At the PET-OMat-S (machine-learned potential) level, BeCdGe2As4 (No. 82) (uniaxially strained by +2% along [001]) shows a volume per atom of 23.4 Å^3/atom. According to BEEF-vdW, V5RuGe2 (P-4m2) has a volume per atom of 13.4 Å^3/atom. At the MACE-MPA-0 (machine-learned potential) level, MgTa2Se6 (Imm2) shows a volume per atom of 24.9 Å^3/atom. At the vdW-DF2 level, MgHgSn2As3P (P1) (+2.25% biaxial strain in the (001) plane) shows a volume per atom of 31.3 Å^3/atom. According to r²SCAN, ScAsO3 (No. 160) has a volume per atom of 14.5 Å^3/atom. At the HSE06 level, MnBeZn2O4 (No. 121) (uniaxially strained by -1.6% along [110]) shows a volume per atom of 10.6 Å^3/atom. At the r²SCAN level, LiZrSe2 (No. 164) (uniaxially strained by +0.75% along [0001]) shows a volume per atom of 20.3 Å^3/atom. According to GGA-PBEsol, tetragonal PtS (uniaxially strained by -0.5% along [100]) has a volume per atom of 18.2 Å^3/atom. Measurements on unstrained PtS (P42/mmc) find a volume of 18.36 Å³/atom (diffraction). At the HSE06 level, Ba2IrNiO6 (Fm-3m) shows a volume per atom of 13.0 Å^3/atom. According to r²SCAN, ordered Sn0.375Ge0.625 (No. 8) (+3% equibiaxial strain in (001)) has a volume per atom of 28.4 Å^3/atom. At the r²SCAN level, Li2AgSO4F (No. 111) shows a volume per atom of 11.8 Å^3/atom. According to HSE06, Pd2Zn3 (R-3m) has a volume per atom of 14.4 Å^3/atom.